Simulation summary

Ir3Pt (P-6m2) was studied in PBEsol (remark: without LO-TO splitting), where its top zone-centre optical mode equals 203 cm-1.

cubic BAs (F-43m) (+2.4% uniaxial strain along [111]) was studied in GFN1-xTB (tight binding) (remark: without LO-TO splitting), where its top zone-centre optical mode equals 696 cm-1. When unstrained BAs (zinc blende, F-43m) is measured, the highest zone-centre phonon is 698 cm⁻¹ (single crystal, 294 K, Raman spectroscopy).